Computed values

Compound  Symmetry  System  Functional  Remark  Result  lab value
UFe4C4  I4/m  -  r²SCAN  doubtful  average volume per atom 10.3 Å³/atom  -
Mg6BiSbN  F-43m  +1% biaxial strain in the (001) plane  r²SCAN  -  density of electronic states g(E) within roughly 0.2 eV on either side of the Fermi level 0.426 states/eV per atom; E_strained − E_unstrained 0.258 meV per atom; mean biaxial stress (tension positive) 0.209 GPa  -
FeHf2Si2  Immm  -  PBEsol  -  density of electronic states g(E) within roughly 0.2 eV on either side of the Fermi level 0.604 states/eV per atom; arithmetic mean of the Voigt and Reuss shear moduli 116.8 GPa; VRH Young's modulus 289.3 GPa; Poisson's ratio νH in the Hill approximation 0.238; longitudinal sound speed in the polycrystalline material 5.747 km/s; vt (polycrystal) 3.370 km/s  -
Ba4PtAg  C2/m  -  r²SCAN  -  average distance from the Ag site to its 6 nearest neighbors 3.323 angstrom  -
TiZnCd2  P4/mmm  on the lattice of TiZnIn2  HSE06  -  computed Eg 0.00 eV  -
VCu2Ge  I4/mmm  +1% uniaxial strain along [110]  PBEsol  -  density of electronic states g(E) within roughly 0.2 eV on either side of the Fermi level 0.839 states/eV per atom; Fermi velocity averaged over the Fermi surface 3.300 10⁵ m/s; E_strained − E_unstrained 0.884 meV per atom; axial stress under uniaxial loading (tensile positive) 2.391 GPa  -
Bi3SbSeTe5  R3m  -  HSE06+D3  -  computed Eg 0.77 eV  -
HfAu5Zn4  P4/mmm  -1% biaxial strain in the (001) plane  r²SCAN  -  density of electronic states g(E) within roughly 0.2 eV on either side of the Fermi level 0.359 states/eV per atom; mean biaxial stress (tension positive) -1.103 GPa  -
SnSb2Te4  R-3m  +0.75% uniaxial strain along [1-100]  rev-vdW-DF2  -  average volume per atom 32.7 Å³/atom  unstrained SnSb2Te4 (R-3m): volume 31.94 Å³/atom (diffraction)
barium fluorotitanate  R-3m  -  PBEsol  -  formation energy per atom -3.69 eV per atom  -
Y3Fe3Sn  Cmcm  -  PBEsol  -  minimum optical phonon frequency ω_min at the Γ point (imaginary modes negative) 60.77 1/cm  -
In5As2Sb3  Imm2  -  PET-OMAD-S (machine-learned potential)  -  bulk modulus K 46 GPa  -
ZrPtS4  P-1  -  LDA  -  computed Eg 1.02 eV  -
FeCoPtPd  Pmmm  -  MS2  -  density of electronic states g(E) within roughly 0.2 eV on either side of the Fermi level 0.416 states/eV per atom; Fermi velocity averaged over the Fermi surface 5.414 10⁵ m/s; spin polarization near EF -12.97 %; largest atomic spin magnetic moment 3.158 μ_B  -
CrPt  Pmma  -1% biaxial strain in the (001) plane  PBEsol+DMFT  -  maximum dynamically screened moment of a d shell in the paramagnetic state 3.397 μ_B; maximum instantaneous local moment of a d shell 3.675 μ_B  -
Cs2KRbS6  Cm  -  PBEsol  -  bulk modulus K 16 GPa  -
LiGe2P3  Imm2  -  PBEsol  without LO-TO splitting  maximum zone-center phonon frequency (no LO-TO splitting) 464 1/cm  -
AgCdSeF  P4/nmm  on the lattice of AgPbSeF  HSE06  -  density of electronic states g(E) within roughly 0.2 eV on either side of the Fermi level 0.129 states/eV per atom  -
LaAgZn2  Fm-3m  on the lattice of ZrAgZn2  N12-SX  -  computed Eg 0.00 eV  -
In5AgSeS7  R3m  on the lattice of Sc5AgSeS7  HSE06  -  average nearest-neighbor distance 2.508 angstrom; average first-shell bond length around the In site 2.602 angstrom  -
LuOBiS2  P4/nmm  -  r²SCAN+D3(BJ)  -  harmonic mean of the directional hole effective masses 0.144 m_e  -
monoclinic aluminum orthoniobate  C2/m  +1.5% uniaxial strain along [010], other dimensions held  PBEsol  doubtful  electron effective mass 1.30 m_e  -
Y3CoZn2  P4/mmm  -  MACE-MPA-0 (machine-learned potential)  -  minimum optical phonon frequency ω_min at the Γ point (imaginary modes negative) 60.30 1/cm  -
rock-salt GaN  Fm-3m  +0.75% biaxial strain in the (110) plane  PBEsol  -  E_strained − E_unstrained 1.747 meV per atom; mean biaxial stress (tension positive) 3.925 GPa  -